First-principles data

BaMgAu2Zn (space group F222), F222 order / DFT-PBEsol / formation energy per atom: -0.54 eV per atom
GaPd5Zr (space group P4/mmm) / AM05 (remark: doubtful: it includes the strain energy of another functional's geometry) / formation energy per atom: -0.73 eV per atom
TaRuCo2 (space group I4/mmm) / DFT-PBEsol / formation energy per atom: -0.18 eV per atom
Mg2TaTi3C2 (space group P3m1) / GAM / formation energy per atom: -0.15 eV per atom
AgNCO (space group Cmcm) / MS0 (remark: doubtful: it includes the strain energy of another functional's geometry) / formation energy per atom: 0.47 eV per atom
HfTaFe4 (space group P-3m1) / DFT (LDA) (remark: doubtful: it includes the strain energy of another functional's geometry) / formation energy per atom: -0.25 eV per atom
Ag3Cs3As2 (space group R-3m) / DFT (LDA) (remark: doubtful: it includes the strain energy of another functional's geometry) / formation energy per atom: -0.33 eV per atom
Sr2SnI6 (space group R-3m) / DFT (LDA) / formation energy per atom: -1.76 eV per atom
Ru5NiMoTi (space group Pmm2) / TPSS (remark: doubtful: it includes the strain energy of another functional's geometry) / formation energy per atom: -0.10 eV per atom
Ni3Cu2Co2 (space group Cm) / BEEF-vdW (remark: doubtful: it includes the strain energy of another functional's geometry) / formation energy per atom: 0.10 eV per atom
2H-TaS2 / LDA+SOC / formation energy per atom: -1.23 eV per atom [experiment: formation enthalpy -354 kJ/mol (powder, Kubaschewski's thermochemical tables)]
PbTiSr3O7 (space group I4mm) / DFT-PBEsol / formation energy per atom: -2.50 eV per atom
V4Ta3Hf (space group P4/mmm) / TPSS (remark: doubtful: it includes the strain energy of another functional's geometry) / formation energy per atom: 0.08 eV per atom
V5NbC4 (space group P4/m) / AM05 (remark: doubtful: it includes the strain energy of another functional's geometry) / formation energy per atom: -0.32 eV per atom
NbMo5N3 (space group P3m1) / PET-OMAD-S (machine-learned potential) / formation energy per atom: -0.53 eV per atom
Al5B2P5As2 (space group Imm2) / DFT (r2SCAN) / formation energy per atom: -0.41 eV per atom
Ga2Sc3Al2N7 (space group I4mm) / DFT (r2SCAN) / formation energy per atom: -1.35 eV per atom
Al2Co4TiTa (space group P4/mmm) / DFT-PBEsol / formation energy per atom: -0.56 eV per atom
PtMgSi (space group Pnma) / DFT (LDA) (remark: doubtful: it includes the strain energy of another functional's geometry) / formation energy per atom: -0.75 eV per atom
BiAlBa2O6 (space group Fm-3m) / MS2 (remark: doubtful: it includes the strain energy of another functional's geometry) / formation energy per atom: -2.43 eV per atom
InAgSr6 (space group I4/mmm) / AM05 (remark: doubtful: it includes the strain energy of another functional's geometry) / formation energy per atom: -0.14 eV per atom
In2Ga3 (space group R-3m) / hybrid DFT (HSE06) / formation energy per atom: 0.09 eV per atom
Sn2Mg2PAs3 (space group Cc) / DFT (r2SCAN) / formation energy per atom: -0.38 eV per atom
TaMoCo3Cu (space group R3m) / DFT (LDA) (remark: doubtful: it includes the strain energy of another functional's geometry) / formation energy per atom: 0.02 eV per atom